Calculated properties

## monoclinic CuF2
PBE results
remark: not the ground state
lattice parameter along the a axis: 3.342 Å
lattice constant b: 4.617 Å
lattice parameter c: 5.413 Å
crystal density: 4.676 g/cm^3
mean nearest-neighbour distance: 1.953 Å
β (conventional cell): 120.3 °
observed: a = 3.294, b = 4.568, c = 5.358 Å (4.2 K, neutron powder diffraction, on the paper's own axes), density 4.85 g/cm³

## B-type Sc2O3, [001] axis strained uniaxially by +3%
PBEsol results
lattice parameter along the a axis: 13.03 Å
lattice constant b: 3.178 Å
lattice parameter c: 8.215 Å
crystal density: 4.113 g/cm^3
mean nearest-neighbour distance: 2.065 Å
shortest O nearest-neighbour distance: 2.024 Å
observed: unstrained Sc2O3 (monoclinic, C2/m): density 4.163 g/cm³

## cubic In4Sb3P (P-43m, no. 215)
r2SCAN results
lattice parameter along the a axis: 6.392 Å
crystal density: 5.439 g/cm^3
mean nearest-neighbour distance: 2.697 Å

## SnSi4C5 (R3m)
PBE results
lattice parameter along the a axis: 3.193 Å
lattice parameter c: 39.43 Å
crystal density: 4.165 g/cm^3
mean nearest-neighbour distance: 1.912 Å
shortest Si nearest-neighbour distance: 1.851 Å
longest Si–X distance (X = first-shell neighbor): 1.946 Å

## TaNbCo6 (P-6m2), +1.2% uniaxial strain along [1-100]
PBEsol results
lattice parameter along the a axis: 5.139 Å
lattice parameter c: 4.083 Å
crystal density: 11.25 g/cm^3
mean nearest-neighbour distance: 2.448 Å
shortest Nb nearest-neighbour distance: 2.540 Å
longest Nb–X distance (X = first-shell neighbor): 2.572 Å

## rhombohedral AgMn4O8 (R-3m, no. 166), [11-20] axis strained uniaxially by +0.8%
PBEsol results
lattice parameter along the a axis: 5.663 Å
lattice parameter c: 16.98 Å
crystal density: 4.787 g/cm^3
mean nearest-neighbour distance: 1.947 Å
shortest Ag nearest-neighbour distance: 2.449 Å
longest Ag–X distance (X = first-shell neighbor): 2.458 Å

## InAl5P2As4 (Pmm2), +2.4% biaxial strain in the (010) plane
PBEsol results
lattice parameter along the a axis: 4.108 Å
lattice constant b: 3.962 Å
lattice parameter c: 17.43 Å
crystal density: 3.578 g/cm^3
mean nearest-neighbour distance: 2.460 Å
shortest In nearest-neighbour distance: 2.548 Å

## monoclinic CaZrNi4Ge4 (C2/m, no. 12), biaxially strained by +0.5% in the (100) plane
PBEsol results
lattice parameter along the a axis: 10.54 Å
lattice constant b: 3.948 Å
lattice parameter c: 7.906 Å
crystal density: 7.143 g/cm^3
mean nearest-neighbour distance: 2.444 Å
shortest Ge nearest-neighbour distance: 2.284 Å

## monoclinic HfVO4 (P21, no. 4), without spin polarization
PBEsol results
lattice parameter along the a axis: 4.874 Å
lattice constant b: 5.009 Å
lattice parameter c: 5.012 Å
crystal density: 8.075 g/cm^3
mean nearest-neighbour distance: 1.966 Å

## orthorhombic KLaHf2O6 (Amm2, no. 38)
PBEsol results
lattice parameter along the a axis: 8.221 Å
lattice constant b: 5.746 Å
lattice parameter c: 5.772 Å
crystal density: 7.686 g/cm^3
mean nearest-neighbour distance: 2.177 Å
shortest O nearest-neighbour distance: 2.032 Å

## TiCuAl4 (Cmme)
PBEsol results
lattice parameter along the a axis: 4.831 Å
lattice constant b: 8.298 Å
lattice parameter c: 9.499 Å
crystal density: 3.826 g/cm^3
mean nearest-neighbour distance: 2.528 Å

## In2Ga2Se3Te (P3m1)
PBE+D3(BJ) results
lattice parameter along the a axis: 3.969 Å
lattice parameter c: 16.45 Å
crystal density: 5.428 g/cm^3
mean nearest-neighbour distance: 2.605 Å